Relaxed structures from a DFT study of vanadium (V, which isn't a vacancy) on B's site in BN (F-43m)

They can include metastable forms and reference structures, such as a clean host or a free molecule. Learned potentials proposed many of the starting structures, and made any amorphous part.

A periodic cell (B63N64V, charge -4, net moment 2 μB), relaxed in HSE06 with forces of up to 0.13 eV/Å left:
128
Lattice="-7.2194 0 7.2194 0 7.2194 7.2194 -7.2194 7.2194 0" pbc="T T T"
N -2.707 2.705 2.703
N -4.515 4.513 2.703
N -6.321 6.32 2.713
N -8.119 8.117 2.712
B -3.61 3.612 3.608
B -5.422 5.419 3.608
B -7.22 7.22 3.609
B -9.018 9.014 3.609
N -4.513 2.706 4.51
N -6.318 4.512 4.51
N -2.707 4.512 4.511
N -8.124 6.314 4.512
N -4.515 6.316 4.509
N -9.927 8.12 4.51
N -6.317 8.121 4.513
N -8.123 9.924 4.51
B -5.419 3.612 5.421
B -7.222 5.409 5.411
B -3.612 5.418 5.421
B -9.027 7.22 5.411
B -5.412 7.222 5.411
B -10.831 9.015 5.421
B -7.22 9.022 5.411
B -3.614 9.026 5.411
B -9.018 10.829 5.422
N -6.32 2.719 6.315
N -8.124 4.514 6.313
N -4.513 4.511 6.314
N -9.924 6.314 6.313
N -6.318 6.315 6.316
N -2.723 6.319 6.316
N -11.723 8.117 6.317
N -8.123 8.12 6.316
N -4.516 8.122 6.314
N -9.927 9.924 6.314
N -6.316 9.921 6.313
N -8.119 11.714 6.317
B -7.222 3.611 7.222
B -9.027 5.409 7.22
B -5.41 5.407 7.222
B -10.83 7.218 7.222
B -7.22 7.221 7.221
B -3.611 7.221 7.22
V -0.003 7.211 7.21
B -9.029 9.024 7.221
B -5.413 9.022 7.219
B -10.829 10.83 7.227
B -7.219 10.829 7.22
B -9.034 12.62 7.243
B -12.613 9.048 7.251
N -8.12 2.721 8.118
N -9.928 4.512 8.12
N -6.315 4.513 8.122
N -11.718 6.32 8.118
N -8.122 6.316 8.119
N -4.515 6.314 8.122
N -9.925 8.122 8.122
N -6.319 8.119 8.12
N -2.717 8.117 8.117
N -8.125 9.922 8.122
N -4.514 9.924 8.12
N -11.7 9.956 8.123
N -9.958 11.701 8.121
N -6.321 11.717 8.117
N -13.363 8.305 8.285
N -8.294 13.359 8.287
B -9.018 3.614 9.02
B -10.829 5.419 9.019
B -7.22 5.407 9.027
B -12.628 7.247 9.026
B -9.027 7.221 9.028
B -5.411 7.22 9.027
B -14.414 9.036 9.031
B -10.828 9.027 9.032
B -7.221 9.023 9.027
B -3.612 9.013 9.019
B -12.628 10.832 9.032
B -9.031 10.828 9.03
B -5.422 10.829 9.019
B -10.833 12.622 9.029
B -7.247 12.622 9.031
B -9.036 14.409 9.036
N -8.122 4.512 9.925
N -9.927 6.317 9.924
N -6.315 6.314 9.923
N -8.123 8.123 9.923
N -4.513 8.12 9.925
N -9.928 9.926 9.926
N -6.318 9.924 9.925
N -11.731 11.729 9.926
N -11.704 8.123 9.955
N -13.536 9.954 9.957
N -8.124 11.702 9.955
N -9.955 13.533 9.954
B -9.019 5.418 10.83
B -10.831 7.232 10.831
B -7.221 7.219 10.833
B -12.629 9.026 10.833
B -9.031 9.025 10.827
B -5.42 9.015 10.831
B -14.43 10.829 10.832
B -10.83 10.83 10.832
B -7.23 10.832 10.829
B -12.631 12.622 10.827
B -9.029 12.624 10.833
B -10.828 14.43 10.83
N -8.12 6.318 11.717
N -9.955 8.122 11.702
N -6.319 8.118 11.727
N -11.731 9.926 11.73
N -8.125 9.956 11.698
N -13.536 11.701 11.7
N -9.928 11.729 11.73
N -11.702 13.53 11.699
B -9.027 7.246 12.632
B -7.255 9.05 12.616
B -12.629 10.828 12.63
B -9.032 10.833 12.63
B -14.415 12.624 12.629
B -10.828 12.621 12.631
B -12.608 14.403 12.614
N -8.295 8.31 13.365
N -13.355 13.356 13.363
N -9.96 9.957 13.535
N -11.701 11.698 13.535
B -9.032 9.037 14.416
B -10.831 10.83 14.428
B -12.626 12.626 14.418

A periodic cell (B63N64V, charge -3, net moment 5 μB), relaxed in HSE06:
128
Lattice="-7.2194 0 7.2194 0 7.2194 7.2194 -7.2194 7.2194 0" pbc="T T T"
V -7.22 7.219 0.005
N -2.706 2.705 2.703
N -4.514 4.513 2.703
N -6.32 6.319 2.719
N -8.119 8.118 2.719
B -3.61 3.609 3.608
B -5.423 5.421 3.608
B -7.22 7.218 3.607
B -9.017 9.016 3.608
N -4.514 2.706 4.51
N -6.318 4.512 4.511
N -2.707 4.512 4.51
N -8.124 6.314 4.513
N -4.514 6.316 4.511
N -9.926 8.121 4.511
N -6.315 8.123 4.513
N -8.122 9.925 4.511
B -5.421 3.608 5.423
B -7.222 5.411 5.412
B -3.609 5.42 5.423
B -9.027 7.217 5.412
B -5.412 7.22 5.412
B -10.83 9.017 5.423
B -7.218 9.026 5.412
B -9.018 10.83 5.423
N -6.319 2.72 6.317
N -8.124 4.514 6.314
N -4.513 4.512 6.315
N -9.924 6.315 6.314
N -6.318 6.316 6.316
N -2.721 6.317 6.317
N -11.719 8.119 6.317
N -8.122 8.121 6.316
N -4.516 8.122 6.314
N -9.926 9.925 6.315
N -6.316 9.922 6.313
N -8.12 11.717 6.318
B -7.22 3.605 7.219
B -9.027 5.411 7.217
B -5.411 5.41 7.221
B -10.833 7.219 7.219
B -7.22 7.218 7.219
B -3.607 7.218 7.219
B -12.624 9.034 7.248
B -9.029 9.027 7.221
B -5.413 9.026 7.217
B -10.83 10.828 7.228
B -7.22 10.831 7.219
B -9.036 12.622 7.248
N -8.118 2.719 8.116
N -9.926 4.512 8.119
N -6.316 4.514 8.122
N -11.719 6.32 8.117
N -8.121 6.317 8.119
N -4.516 6.314 8.122
N -9.924 8.123 8.122
N -6.318 8.12 8.119
N -2.721 8.117 8.117
N -8.124 9.922 8.122
N -4.514 9.925 8.119
N -11.701 9.956 8.122
N -9.958 11.7 8.123
N -6.321 11.718 8.117
N -13.357 8.3 8.301
N -8.302 13.355 8.301
B -9.017 3.608 9.017
B -10.83 5.421 9.017
B -7.218 5.41 9.028
B -12.628 7.245 9.032
B -9.028 7.22 9.028
B -5.411 7.217 9.028
B -14.412 9.029 9.032
B -10.828 9.029 9.032
B -7.222 9.027 9.028
B -3.61 9.015 9.017
B -12.628 10.829 9.032
B -9.031 10.827 9.032
B -5.423 10.829 9.018
B -10.831 12.627 9.032
B -7.247 12.627 9.032
B -9.031 14.411 9.032
N -8.122 4.511 9.923
N -9.927 6.316 9.923
N -6.316 6.314 9.921
N -8.124 8.123 9.921
N -4.513 8.121 9.923
N -9.928 9.926 9.927
N -6.318 9.926 9.923
N -11.732 11.73 9.927
N -11.7 8.123 9.957
N -13.535 9.957 9.957
N -8.124 11.699 9.957
N -9.959 13.533 9.957
B -9.018 5.42 10.828
B -10.83 7.229 10.83
B -7.22 7.218 10.831
B -12.628 9.029 10.83
B -9.03 9.029 10.828
B -5.421 9.017 10.828
B -14.428 10.828 10.83
B -10.83 10.828 10.83
B -7.231 10.828 10.829
B -12.629 12.627 10.828
B -9.031 12.627 10.83
B -10.829 14.427 10.83
N -8.12 6.318 11.715
N -9.958 8.122 11.7
N -6.319 8.119 11.715
N -11.731 9.927 11.73
N -8.123 9.956 11.7
N -13.536 11.7 11.7
N -9.928 11.729 11.73
N -11.701 13.534 11.7
B -9.033 7.247 12.625
B -10.831 9.029 12.63
B -7.249 9.031 12.625
B -12.629 10.827 12.63
B -9.03 10.829 12.63
B -14.41 12.625 12.625
B -10.828 12.627 12.63
B -12.626 14.409 12.625
N -8.3 8.298 13.354
N -13.359 13.358 13.354
N -9.958 9.956 13.534
N -11.701 11.7 13.534
B -9.028 9.026 14.411
B -10.829 10.828 14.425
B -12.631 12.63 14.411

A periodic cell (B63N64V, charge -4, net moment 4 μB), relaxed in HSE06 with forces of up to 0.14 eV/Å left:
128
Lattice="-7.2194 0 7.2194 0 7.2194 7.2194 -7.2194 7.2194 0" pbc="T T T"
V -7.22 7.219 0.009
N -2.707 2.705 2.702
N -4.514 4.513 2.703
N -6.32 6.319 2.717
N -8.12 8.118 2.717
B -3.61 3.609 3.606
B -5.424 5.422 3.605
B -7.22 7.218 3.606
B -9.016 9.015 3.605
N -4.513 2.706 4.51
N -6.315 4.513 4.511
N -2.707 4.512 4.51
N -8.124 6.314 4.513
N -4.513 6.315 4.51
N -9.927 8.122 4.51
N -6.316 8.123 4.513
N -8.124 9.924 4.51
B -5.422 3.607 5.426
B -7.221 5.411 5.413
B -3.609 5.42 5.426
B -9.028 7.218 5.413
B -5.411 7.219 5.413
B -10.831 9.017 5.426
B -7.219 9.026 5.413
B -9.018 10.829 5.426
N -6.319 2.722 6.317
N -8.124 4.516 6.313
N -4.513 4.511 6.313
N -9.924 6.314 6.313
N -6.317 6.316 6.315
N -2.721 6.318 6.316
N -11.719 8.119 6.317
N -8.123 8.121 6.315
N -4.516 8.122 6.313
N -9.927 9.926 6.313
N -6.316 9.921 6.313
N -8.121 11.715 6.317
B -7.22 3.608 7.218
B -9.028 5.411 7.216
B -5.41 5.409 7.219
B -10.832 7.219 7.217
B -7.22 7.219 7.217
B -3.607 7.218 7.217
B -12.626 9.034 7.246
B -9.03 9.028 7.219
B -5.412 9.026 7.216
B -10.83 10.828 7.224
B -7.22 10.829 7.217
B -9.033 12.622 7.246
N -8.119 2.721 8.116
N -9.927 4.512 8.121
N -6.315 4.515 8.122
N -11.72 6.32 8.116
N -8.122 6.317 8.12
N -4.515 6.314 8.121
N -9.924 8.123 8.122
N -6.317 8.12 8.119
N -2.72 8.117 8.117
N -8.125 9.922 8.122
N -4.513 9.925 8.121
N -11.7 9.956 8.12
N -9.959 11.7 8.12
N -6.322 11.716 8.117
N -13.357 8.306 8.3
N -8.302 13.351 8.3
B -9.016 3.608 9.019
B -10.831 5.421 9.019
B -7.218 5.41 9.031
B -12.632 7.247 9.03
B -9.029 7.22 9.031
B -5.411 7.216 9.031
B -14.413 9.03 9.031
B -10.829 9.03 9.034
B -7.221 9.027 9.03
B -3.609 9.015 9.019
B -12.628 10.829 9.034
B -9.031 10.828 9.034
B -5.424 10.829 9.019
B -10.83 12.626 9.033
B -7.247 12.627 9.031
B -9.028 14.409 9.03
N -8.123 4.511 9.924
N -9.928 6.315 9.923
N -6.316 6.314 9.922
N -8.124 8.123 9.922
N -4.512 8.121 9.924
N -9.926 9.926 9.926
N -6.316 9.925 9.923
N -11.732 11.73 9.926
N -11.701 8.123 9.956
N -13.536 9.958 9.958
N -8.123 11.698 9.958
N -9.959 13.534 9.957
B -9.018 5.42 10.826
B -10.83 7.229 10.828
B -7.221 7.218 10.83
B -12.629 9.031 10.828
B -9.029 9.029 10.828
B -5.422 9.017 10.826
B -14.429 10.827 10.829
B -10.829 10.828 10.828
B -7.229 10.829 10.829
B -12.63 12.627 10.827
B -9.03 12.626 10.828
B -10.829 14.427 10.828
N -8.121 6.317 11.715
N -9.958 8.121 11.7
N -6.319 8.119 11.715
N -11.731 9.927 11.731
N -8.121 9.957 11.698
N -13.538 11.7 11.698
N -9.928 11.729 11.73
N -11.702 13.535 11.7
B -9.029 7.247 12.63
B -10.83 9.03 12.633
B -7.248 9.032 12.629
B -12.63 10.827 12.632
B -9.029 10.828 12.632
B -14.411 12.624 12.63
B -10.829 12.627 12.633
B -12.63 14.409 12.63
N -8.298 8.301 13.354
N -13.36 13.354 13.354
N -9.959 9.958 13.535
N -11.701 11.699 13.534
B -9.025 9.026 14.41
B -10.83 10.828 14.425
B -12.635 12.63 14.41

A periodic cell (B63N64V, charge +2), relaxed in DD-RSH-CAM with forces of up to 0.26 eV/Å left:
128
Lattice="-7.2194 0 7.2194 0 7.2194 7.2194 -7.2194 7.2194 0" pbc="T T T"
B -1.861 1.859 0.021
B -3.61 3.609 0.007
B -5.36 5.359 0.021
V -7.22 7.219 0.02
B -3.622 1.813 1.814
B -5.406 3.597 1.814
B -1.814 3.62 1.814
B -3.599 5.405 1.814
B -1.864 0.019 1.861
B -0.02 1.862 1.861
B -7.2 5.355 1.861
B -5.357 7.198 1.861
N -2.71 2.708 2.707
N -4.511 4.509 2.707
N -6.315 6.314 2.711
N -8.124 8.123 2.711
B -3.611 0.006 3.611
B -5.406 1.813 3.598
B -1.815 1.813 3.621
B -7.213 3.608 3.611
B -3.61 3.609 3.61
B -0.007 3.61 3.611
B -9.026 5.413 3.623
B -5.406 5.404 3.621
B -1.814 5.405 3.598
B -7.22 7.218 3.624
B -3.61 7.212 3.61
B -5.414 9.024 3.623
N -4.511 2.708 4.508
N -6.316 4.511 4.51
N -2.71 4.509 4.508
N -8.122 6.316 4.511
N -4.513 6.314 4.51
N -9.927 8.123 4.51
N -6.318 8.12 4.511
N -8.124 9.926 4.51
B -5.362 0.022 5.359
B -3.599 1.813 5.405
B -7.198 1.856 5.359
B -9.025 3.62 5.415
B -5.406 3.62 5.405
B -1.815 3.598 5.406
B -10.818 5.414 5.414
B -7.217 5.416 5.417
B -3.622 5.404 5.406
B -0.023 5.361 5.359
B -9.022 7.221 5.417
B -5.418 7.216 5.417
B -1.858 7.196 5.359
B -7.223 9.02 5.417
B -3.622 9.023 5.415
B -5.415 10.817 5.415
N -6.314 2.713 6.311
N -8.122 4.512 6.315
N -4.513 4.511 6.313
N -9.926 6.316 6.315
N -6.318 6.316 6.315
N -2.715 6.312 6.311
N -11.724 8.125 6.311
N -8.122 8.121 6.315
N -4.514 8.12 6.315
N -9.927 9.925 6.313
N -6.318 9.924 6.315
N -8.126 11.724 6.311
B -5.359 1.86 7.197
B -7.219 3.624 7.218
B -3.61 3.609 7.212
B -9.022 5.417 7.222
B -5.418 5.416 7.217
B -1.862 5.358 7.197
B -10.814 7.219 7.218
B -7.22 7.218 7.219
B -3.626 7.218 7.218
B -9.022 9.021 7.217
B -5.418 9.02 7.221
B -7.221 10.813 7.218
N -8.125 2.713 8.123
N -9.927 4.511 8.121
N -6.318 4.512 8.119
N -11.725 6.313 8.123
N -8.122 6.316 8.119
N -4.514 6.316 8.12
N -9.926 8.121 8.12
N -6.318 8.121 8.119
N -2.715 8.124 8.123
N -11.717 9.941 8.121
N -8.122 9.924 8.119
N -4.513 9.926 8.121
N -9.942 11.715 8.122
N -6.315 11.724 8.123
N -13.426 8.229 8.22
N -8.233 13.427 8.22
B -5.414 3.622 9.025
B -7.222 5.416 9.021
B -3.624 5.413 9.025
B -9.022 7.216 9.021
B -5.418 7.221 9.021
B -10.816 9.024 9.025
B -7.218 9.02 9.021
B -9.026 10.815 9.025
N -8.124 4.511 9.924
N -9.927 6.314 9.924
N -6.318 6.316 9.923
N -11.717 8.121 9.94
N -8.122 8.121 9.923
N -4.513 8.123 9.924
N -13.536 9.94 9.939
N -9.926 9.925 9.925
N -6.316 9.926 9.924
N -11.733 11.731 9.925
N -8.123 11.716 9.94
N -9.942 13.535 9.94
B -5.415 5.413 10.818
B -7.22 7.218 10.813
B -9.025 9.023 10.818
B -10.829 10.828 10.83
N -8.126 6.312 11.721
N -9.94 8.121 11.717
N -6.313 8.125 11.72
N -11.732 9.926 11.731
N -8.122 9.938 11.717
N -13.537 11.718 11.717
N -9.927 11.73 11.731
N -11.72 13.535 11.717
N -8.214 8.21 13.433
N -13.445 13.445 13.433
N -9.939 9.937 13.535
N -11.72 11.719 13.535

A periodic cell (B63N64V, charge +1, net moment 1 μB), relaxed in DD-RSH-CAM:
128
Lattice="-7.2194 0 7.2194 0 7.2194 7.2194 -7.2194 7.2194 0" pbc="T T T"
B -3.61 3.609 0.001
V -7.22 7.218 0.024
B -3.616 1.808 1.81
B -5.41 3.6 1.81
B -1.81 3.618 1.81
B -3.605 5.409 1.81
N -2.708 2.707 2.705
N -4.512 4.51 2.705
N -6.319 6.316 2.706
N -8.121 8.121 2.706
B -3.611 0.001 3.611
B -5.41 1.808 3.604
B -1.811 1.809 3.615
B -7.219 3.607 3.611
B -3.61 3.609 3.61
B -0.002 3.61 3.611
B -9.027 5.41 3.62
B -5.41 5.409 3.615
B -1.81 5.41 3.604
B -7.22 7.218 3.616
B -3.609 7.217 3.611
B -5.413 9.027 3.62
N -4.512 2.708 4.509
N -6.316 4.513 4.509
N -2.708 4.51 4.509
N -8.122 6.316 4.51
N -4.513 6.316 4.51
N -9.927 8.121 4.51
N -6.317 8.121 4.51
N -8.124 9.924 4.509
B -3.605 1.809 5.409
B -9.027 3.62 5.413
B -5.41 3.617 5.409
B -1.81 3.6 5.409
B -10.82 5.411 5.413
B -7.218 5.416 5.415
B -3.616 5.409 5.409
B -9.024 7.22 5.415
B -5.416 7.217 5.415
B -7.222 9.021 5.415
B -3.619 9.026 5.413
B -5.413 10.817 5.412
B -7.216 12.586 5.37
N -6.315 2.716 6.313
N -8.123 4.515 6.314
N -4.512 4.513 6.313
N -9.927 6.316 6.315
N -6.317 6.317 6.315
N -2.71 6.315 6.315
N -11.729 8.122 6.315
N -8.122 8.12 6.315
N -4.513 8.12 6.314
N -9.927 9.924 6.313
N -6.317 9.922 6.314
N -8.124 11.72 6.312
B -5.368 1.856 7.22
B -7.219 3.621 7.219
B -3.61 3.609 7.217
B -9.024 5.417 7.221
B -5.416 5.416 7.217
B -10.822 7.219 7.219
B -7.22 7.218 7.219
B -3.617 7.218 7.219
B -9.024 9.021 7.217
B -5.416 9.02 7.221
B -7.221 10.815 7.219
B -9.072 12.581 7.22
B -5.37 12.583 7.213
N -8.124 2.717 8.121
N -9.928 4.513 8.121
N -6.317 4.515 8.12
N -11.73 6.316 8.118
N -8.122 6.317 8.12
N -4.513 6.316 8.12
N -9.927 8.121 8.12
N -6.317 8.12 8.12
N -2.71 8.121 8.118
N -11.711 9.948 8.121
N -8.123 9.922 8.12
N -4.512 9.924 8.121
N -9.948 11.708 8.121
N -6.316 11.72 8.121
N -13.416 8.263 8.235
N -8.243 13.393 8.235
B -5.412 3.622 9.027
B -7.221 5.417 9.023
B -3.621 5.41 9.026
B -9.023 7.217 9.023
B -5.416 7.219 9.023
B -10.819 9.026 9.026
B -7.218 9.02 9.023
B -9.027 10.815 9.027
B -7.216 1.858 9.071
B -12.59 7.221 9.067
B -1.85 7.216 9.067
B -7.224 12.579 9.071
N -8.124 4.513 9.925
N -9.927 6.316 9.924
N -6.317 6.316 9.924
N -11.715 8.122 9.942
N -8.123 8.121 9.924
N -4.513 8.121 9.925
N -13.536 9.948 9.945
N -9.927 9.925 9.926
N -6.316 9.924 9.925
N -11.732 11.732 9.926
N -8.123 11.708 9.945
N -9.944 13.534 9.942
B -5.414 5.411 10.82
B -7.22 7.218 10.822
B -9.026 9.026 10.82
B -10.83 10.828 10.83
N -8.122 6.315 11.726
N -9.942 8.122 11.714
N -6.318 8.121 11.726
N -11.732 9.925 11.73
N -8.123 9.945 11.711
N -13.536 11.711 11.711
N -9.927 11.731 11.73
N -11.717 13.534 11.715
B -9.063 7.221 12.594
B -5.377 7.216 12.594
B -7.224 9.07 12.589
N -8.231 8.249 13.423
N -13.428 13.407 13.423
N -9.946 9.946 13.535
N -11.713 11.71 13.535
B -9.069 9.073 14.432

A periodic cell (B63N64V, net moment 2 μB), relaxed in DD-RSH-CAM:
128
Lattice="-7.2194 0 7.2194 0 7.2194 7.2194 -7.2194 7.2194 0" pbc="T T T"
V -7.22 7.218 0.011
B -1.806 3.611 1.806
B -3.608 5.413 1.805
N -2.708 2.706 2.705
N -4.513 4.511 2.705
N -6.32 6.318 2.708
N -8.12 8.118 2.708
B -1.806 1.805 3.612
B -3.61 3.609 3.61
B -5.414 5.413 3.612
B -1.806 5.413 3.607
B -7.22 7.219 3.612
B -5.41 9.028 3.619
N -4.513 2.706 4.51
N -6.317 4.512 4.51
N -2.708 4.511 4.51
N -8.123 6.315 4.512
N -4.513 6.316 4.51
N -9.927 8.121 4.51
N -6.317 8.122 4.512
N -8.123 9.925 4.51
B -3.608 1.805 5.414
B -5.414 3.611 5.414
B -1.806 3.606 5.414
B -7.219 5.414 5.415
B -3.612 5.413 5.414
B -9.024 7.219 5.415
B -5.415 7.218 5.415
B -7.221 9.023 5.415
B -3.619 9.028 5.41
B -5.41 10.82 5.41
N -6.319 2.709 6.317
N -8.123 4.513 6.314
N -4.513 4.512 6.314
N -9.926 6.315 6.314
N -6.318 6.316 6.315
N -2.711 6.318 6.317
N -11.729 8.119 6.317
N -8.122 8.12 6.315
N -4.514 8.122 6.314
N -9.927 9.925 6.315
N -6.316 9.924 6.314
N -8.121 11.728 6.317
B -7.219 3.612 7.219
B -9.024 5.414 7.22
B -5.415 5.414 7.219
B -10.827 7.219 7.219
B -7.22 7.218 7.22
B -3.613 7.218 7.219
B -9.024 9.023 7.219
B -5.415 9.023 7.22
B -12.595 9.062 7.243
B -10.83 10.828 7.224
B -7.221 10.825 7.219
B -9.064 12.594 7.243
N -8.12 2.71 8.117
N -9.927 4.511 8.12
N -6.316 4.513 8.121
N -11.729 6.318 8.117
N -8.122 6.316 8.12
N -4.514 6.315 8.121
N -9.926 8.122 8.121
N -6.318 8.12 8.12
N -2.711 8.119 8.117
N -8.123 9.924 8.121
N -4.513 9.926 8.12
N -11.706 9.951 8.122
N -9.953 11.705 8.122
N -6.32 11.727 8.117
N -13.388 8.27 8.267
N -8.271 13.386 8.267
B -5.41 3.618 9.03
B -7.22 5.414 9.024
B -3.62 5.409 9.03
B -9.024 7.218 9.024
B -5.415 7.219 9.024
B -10.82 9.028 9.03
B -7.219 9.023 9.024
B -3.612 9.024 9.025
B -9.03 10.819 9.03
B -5.414 10.826 9.025
B -12.594 7.244 9.063
B -14.413 9.063 9.064
B -7.246 12.593 9.063
B -9.065 14.412 9.063
N -8.123 4.511 9.924
N -9.927 6.316 9.924
N -6.316 6.315 9.923
N -8.123 8.122 9.923
N -4.513 8.121 9.924
N -9.927 9.926 9.926
N -6.317 9.926 9.924
N -11.732 11.73 9.925
N -11.706 8.123 9.95
N -13.535 9.951 9.95
N -8.124 11.705 9.95
N -9.953 13.534 9.951
B -10.829 7.223 10.829
B -7.22 7.218 10.826
B -9.03 9.028 10.821
B -5.415 9.024 10.827
B -14.435 10.828 10.83
B -10.83 10.828 10.83
B -7.224 10.828 10.83
B -12.63 12.628 10.821
B -9.03 12.628 10.839
B -10.83 14.433 10.829
N -8.121 6.318 11.726
N -9.952 8.122 11.705
N -6.319 8.119 11.726
N -11.732 9.926 11.73
N -8.124 9.95 11.705
N -13.535 11.706 11.705
N -9.927 11.73 11.73
N -11.707 13.534 11.705
B -9.062 7.244 12.596
B -7.246 9.06 12.596
B -9.029 10.837 12.63
B -14.413 12.596 12.596
B -10.821 12.628 12.629
B -12.597 14.412 12.596
N -8.266 8.265 13.389
N -13.393 13.391 13.389
N -9.952 9.95 13.533
N -11.708 11.706 13.533
B -9.063 9.062 14.411
B -10.83 10.828 14.434
B -12.596 12.595 14.411

A periodic cell (B63N64V, charge -1, net moment 3 μB), relaxed in DD-RSH-CAM:
128
Lattice="-7.2194 0 7.2194 0 7.2194 7.2194 -7.2194 7.2194 0" pbc="T T T"
N -2.707 2.706 2.707
N -4.513 4.512 2.707
N -6.321 6.32 2.709
N -8.118 8.116 2.709
B -3.61 3.609 3.611
B -5.419 5.418 3.609
B -1.803 5.417 3.616
B -7.22 7.218 3.608
B -9.021 9.019 3.609
B -5.411 9.027 3.615
N -4.514 2.705 4.514
N -6.318 4.512 4.511
N -2.707 4.512 4.514
N -8.123 6.315 4.513
N -4.514 6.317 4.512
N -9.926 8.12 4.512
N -6.317 8.122 4.513
N -8.122 9.924 4.511
B -5.419 3.609 5.418
B -7.221 5.414 5.415
B -3.61 5.418 5.418
B -9.025 7.218 5.415
B -5.415 7.219 5.415
B -10.83 9.019 5.418
B -7.219 9.023 5.415
B -9.02 10.828 5.418
N -6.324 2.711 6.319
N -8.124 4.515 6.315
N -4.513 4.513 6.316
N -9.924 6.314 6.315
N -6.318 6.317 6.317
N -2.711 6.323 6.319
N -11.729 8.114 6.319
N -8.121 8.12 6.317
N -4.516 8.122 6.315
N -9.926 9.924 6.316
N -6.316 9.922 6.315
N -8.116 11.726 6.319
B -7.223 3.61 7.223
B -9.026 5.413 7.222
B -5.415 5.414 7.221
B -10.83 7.215 7.223
B -7.22 7.218 7.221
B -3.61 7.222 7.223
B -9.025 9.023 7.221
B -5.414 9.024 7.222
B -10.83 10.828 7.227
B -7.217 10.827 7.223
B -12.606 9.053 7.258
B -9.053 12.603 7.258
N -8.121 2.717 8.119
N -9.926 4.513 8.123
N -6.317 4.515 8.123
N -11.723 6.317 8.119
N -8.122 6.317 8.121
N -4.516 6.316 8.122
N -9.924 8.121 8.122
N -6.318 8.12 8.122
N -2.716 8.119 8.119
N -8.123 9.922 8.123
N -4.513 9.924 8.123
N -11.704 9.953 8.123
N -9.955 11.703 8.123
N -6.319 11.72 8.119
N -13.386 8.275 8.269
N -8.273 13.381 8.269
B -9.022 3.61 9.023
B -10.829 5.417 9.023
B -7.221 5.413 9.028
B -12.614 7.249 9.042
B -9.025 7.218 9.028
B -5.415 7.219 9.028
B -14.409 9.045 9.042
B -10.824 9.027 9.03
B -7.219 9.024 9.028
B -3.611 9.02 9.023
B -12.631 10.834 9.03
B -9.028 10.822 9.03
B -5.418 10.826 9.023
B -10.836 12.63 9.03
B -7.25 12.611 9.042
B -9.045 14.407 9.042
N -8.123 4.513 9.928
N -9.925 6.316 9.927
N -6.317 6.316 9.925
N -11.707 8.122 9.95
N -8.123 8.121 9.925
N -4.514 8.121 9.927
N -9.928 9.927 9.924
N -6.317 9.923 9.928
N -11.731 11.729 9.924
N -9.951 13.534 9.95
N -13.536 9.951 9.95
N -8.123 11.706 9.95
B -10.834 7.227 10.827
B -7.22 7.218 10.835
B -9.032 9.031 10.82
B -5.418 9.02 10.835
B -14.431 10.824 10.826
B -10.83 10.828 10.83
B -7.229 10.832 10.826
B -12.627 12.626 10.821
B -9.028 12.629 10.834
B -10.825 14.429 10.827
N -8.117 6.322 11.735
N -9.96 8.126 11.698
N -6.323 8.116 11.735
N -11.732 9.925 11.728
N -8.127 9.959 11.697
N -13.532 11.697 11.697
N -9.927 11.731 11.728
N -11.699 13.53 11.698
B -9.066 7.263 12.602
B -10.838 9.033 12.632
B -7.264 9.067 12.603
B -12.624 10.819 12.632
B -9.035 10.837 12.632
B -14.395 12.59 12.603
B -10.821 12.623 12.632
B -12.593 14.393 12.602
N -8.312 8.314 13.369
N -13.348 13.342 13.369
N -9.962 9.961 13.536
N -11.697 11.695 13.537
V -7.22 7.218 14.375
B -9.053 9.054 14.415
B -10.829 10.828 14.431
B -12.606 12.602 14.415
